crystal; space group; system; theory; remark; result; observed
Sc4Bi3Se; Cmmm; -; PET-OMAD-S (machine-learned potential); -; "polycrystalline shear modulus in the Voigt-Reuss-Hill approximation 36.52 GPa; aggregate Young's modulus Y (VRH) 93.04 GPa; isotropic Poisson ratio (VRH) 0.274; longitudinal acoustic velocity (polycrystalline average) 3.957 km/s; polycrystalline transverse sound velocity 2.208 km/s; θD from elastic constants 251.8 K"; -
Ce2Pt4ZnPb3; P-4m2; -; PBEsol; -; average volume per atom 21.6 A^3/atom; -
NaUO4; R-3m; +1.2% biaxial strain in the (0001) plane; r2SCAN; -; average volume per atom 13.5 A^3/atom; unstrained NaUO4 (R-3m): volume 13.28 Å³/atom (diffraction)
La2HfSn2; Immm; -; PBEsol; -; average volume per atom 29.0 A^3/atom; -
KIrTe2; P-3m1; -; RPA@r²SCAN; -; formation energy -0.63 eV per atom; -
HfSe2; Pca2_1; -; PBEsol; -; θD from elastic constants 248.8 K; -
HfVBr6; P-31m; spins parallel; r²SCANh; -; total magnetic moment per atom 0.38 μ_B/atom; -
CuCo5; Cmmm; -; r2SCAN; -; "density of states within about 0.2 eV of the Fermi energy 0.669 states/eV per atom; spin polarization around the Fermi energy -61.10 %; polycrystalline shear modulus in the Voigt-Reuss-Hill approximation 82.76 GPa; aggregate Young's modulus Y (VRH) 218.2 GPa; highest spin moment of any atom 1.991 μ_B; isotropic Poisson ratio (VRH) 0.318"; -
Mg3P2; C2/m; -1.6% biaxial strain in the (001) plane; HSE06; -; average volume per atom 19.4 A^3/atom; unstrained Mg3P2 (Pn-3m): volume 20.75 Å³/atom (diffraction)
Ti4Ag3Au5; I4mm; -; r2SCAN; doubtful: the average over energy may be far from the value at the Fermi level itself, and can even change the other way; density of states within about 0.4 eV of the Fermi energy 0.401 states/eV per atom; -
Ru4Cu3Ag2; Imm2; at 4 GPa; r2SCAN; -; average volume per atom 13.5 A^3/atom; -
Au2AgCu2Zn2; C2/m; -; r2SCAN; -; "crystallographic density Dx 12.30 g/cc; average nearest-neighbour interatomic distance 2.592 Å; unit cell dimension a 9.275 Å; length of lattice vector b 3.031 Å; cell parameter along the c axis 7.307 Å; lattice parameter β (conventional cell) 92.95 deg"; -
Fe12Mn3Ni; Pm-3m; -; AM05; -; "density of states within about 0.4 eV of the Fermi energy 1.401 states/eV per atom; spin polarization around the Fermi energy 8.15 %; highest spin moment of any atom 2.725 μ_B"; -
CaZnCdSeO6; R3; -; PBEsol; doubtful: the cells may differ in a second way, such as a distortion that only some of them made, so their differences needn't come from the stated change; computed energy gap 1.56 eV; -
cubic SrTiO3; Pm-3m; -1.2% biaxial strain in the (111) plane; optB88-vdW; -; average volume per atom 12.0 A^3/atom; unstrained SrTiO3 (Pm-3m): volume 11.91 Å³/atom (diffraction)
PbCu3InS4; Ama2; -; PBEsol; -; formation energy -0.36 eV per atom; -
C16H22N2O4S; P1; at 2 GPa; r²SCAN+D3(BJ); -; average volume per atom 8.1 A^3/atom; C16H22N2O4S (P1) at ambient pressure: volume 9.77 Å³/atom (173 K, diffraction)
CoNiGe2Si2; R3m; at 7.5 GPa; rMS-RPBEl; -; computed energy gap 0.00 eV; -
cubic NO2; Im-3; -; HSE06+D3(BJ); -; average volume per atom 13.1 A^3/atom; volume 12.94 Å³/atom (100 K, diffraction)
Ga2AlN3; C2221; -; HSE06; -; average volume per atom 11.0 A^3/atom; -
C10H14O4Pt; P-1; at 4 GPa; r²SCAN+D3(BJ)-ATM+SOC; -; effective mass of electrons 2.04 m₀; -
CoFe3PtNi; Pm; -; PBEsol; -; formation energy -0.03 eV per atom; -
Sr2AlNbO6; P4/mmm; +1% uniaxial strain along [001]; HSE06; -; average strain perpendicular to the loading direction -0.225 %; -
HfMoSe4; P-3m1; -; r²SCAN+rVV10; -; average volume per atom 22.7 A^3/atom; -
ordered Mg0.4Hg0.6S; I-4m2; -; r2SCAN; -; mh* (harmonic average over directions) 0.375 m₀; -
Y2S3; Fddd; +2% biaxial strain in the (001) plane; HSE12; -; computed energy gap 3.07 eV; unstrained Y2S3 (monoclinic, P21/m): band gap 2.58 eV
SnSeTe; -; isolated sheet; LDA; -; E_vac − EF 5.44 eV; -
NaBaAgHfS4; P-42c; -; PBEsol0; -; "computed minimum direct band gap 3.258 eV; median energy of optical transitions 7.454 eV"; -
NbCl5; P6_3/mmc; -; LDA; -; effective mass of electrons 2.22 m₀; -
scheelite SrWO4; -; +1.5% shear strain between [001] and [100]; PBEsol; -; "energy relative to the unstrained structure 0.328 meV/atom; shearing stress 0.468 GPa"; -
PbCdS2; P3m1; at 2 GPa; LDA; -; effective mass of electrons 0.38 m₀; -
MgSbS2I; C2/m; -; HSE06; -; computed minimum direct band gap 2.009 eV; -